Simulation summary

formula, symmetry, system, method, remark, ω_max(Γ) [cm^-1], lab value
cubic Cs3Sb, Fm-3m, +0.8% biaxial strain in the (110) plane, PET-OMAD-S (machine-learned potential), without LO-TO splitting, 73, -
CsGeClI₂, No. 47, -, PET-OMAD-S (machine-learned potential), without LO-TO splitting, 144, -
PbZnSe₂, No. 166, (0001)-plane biaxial strain: -2.4%, PBEsol, without LO-TO splitting, 167, -
ZnSnPAs, No. 25, -1% axial strain in the [010] direction, PET-OMat-S (machine-learned potential), without LO-TO splitting, 303, -
GeSSe, -, sheet, revPBE, without LO-TO splitting, 351, -
TaS₂, -, sheet, r2SCAN, without LO-TO splitting, 375, -
MnCrTi₂O₆, No. 146, -, MACE-MPA-0 (machine-learned potential), without LO-TO splitting, 709, -
TaNbBi2, Cm, -, PET-OMAD-S (machine-learned potential), without LO-TO splitting, 213, -
SnSi₅, No. 156, -, PBEsol, without LO-TO splitting, 481, -
zinc-blende InP, No. 216, -, LDA, without LO-TO splitting, 307, "highest zone-centre phonon = 306.9 cm⁻¹ (zinc blende (B3), confocal micro-Raman)"
Ti2N2FBr, -, "sheet, +1% biaxial strain in its plane", PET-OMat-S (machine-learned potential), without LO-TO splitting, 609, -
HgZnTe₂, No. 156, +1.5% axial strain in the [0001] direction, PET-OMat-S (machine-learned potential), without LO-TO splitting, 155, -
rock-salt ZrN, No. 225, -, PBE, without LO-TO splitting, 475, -
2H graphite (C), -, +3.38% [11̄00]/[112̄0] shear strain, vdW-DF-cx, without LO-TO splitting, 1617, "unstrained C (hexagonal graphite, P63/mmc): highest zone-centre phonon = 1588 cm⁻¹ (infrared spectroscopy)"
MgCd₃Zn₂S₆, No. 156, -, PET-OMat-S+D3(BJ) (machine-learned potential), without LO-TO splitting, 386, -
TiFe₅Co₆, No. 10, -, MACE-MPA-0 (machine-learned potential), without LO-TO splitting, 278, -